DFT results

r2SCAN meta-GGA run on cubic SrVO3 [Pm-3m] finished: shear modulus = 114 GPa, Young's modulus = 288 GPa; vs observed: shear modulus = 90 GPa, Young's modulus = 224 GPa
r2SCAN meta-GGA run on GaTa3N4 [Pm-3m] finished: density = 13.04 g/cm³, energy above competing phases = 552 meV/atom, cohesive energy = 6.36 eV/atom, states at Fermi level = 0.50 per eV per atom